First-principles data

Calculations on TiO2-II (Pbcn) with Buckingham (force field) yield a volume per atom of 10.0 Å³ per atom. Experimentally, TiO2 (P42/mnm) has a volume of 10.40 Å³/atom (diffraction).
Calculations on Pb3Sn2HgTe6 (C2/m, no. 12) with SG4 yield a volume per atom of 31.1 Å³ per atom.
With DFT (PBEsol), we obtain for TaRuCo (P63/mmc) (-1.5% uniaxial strain along [0001]) a volume per atom of 13.3 Å³ per atom.
Calculations on Ca2CrMoO8 (I-4m2, no. 119) with DFT-LDA yield a volume per atom of 13.5 Å³ per atom.
Calculations on Pd4InGaAl4 (C2/m, no. 12) with r2SCAN+SOC yield a volume per atom of 16.7 Å³ per atom.
Calculations on Ge2BiSbTe5 (Cm) with r2SCAN meta-GGA yield a volume per atom of 32.7 Å³ per atom.
Calculations on Pd2AlGa (P4/mmm, no. 123) with DFT-LDA yield a volume per atom of 13.9 Å³ per atom.
With rev-vdW-DF2, we obtain for TlNbOBr4 (C2, no. 5) a volume per atom of 27.5 Å³ per atom.
Calculations on V2CGe (P63/mmc, no. 194) (pressurized to 3 GPa) with HSE06 hybrid DFT yield a volume per atom of 11.3 Å³ per atom.
Calculations on InGe2Te3 (P-3m1) with PET-MAD-S 1.6 (machine-learned potential) yield a volume per atom of 27.8 Å³ per atom.
With r2SCAN+D3(BJ)-ATM, we obtain for AuRhF4 (Cmmm, no. 65) a volume per atom of 15.3 Å³ per atom.
With SevenNet-0 (machine-learned potential), we obtain for ZrAgZn (P-6m2) a volume per atom of 18.6 Å³ per atom.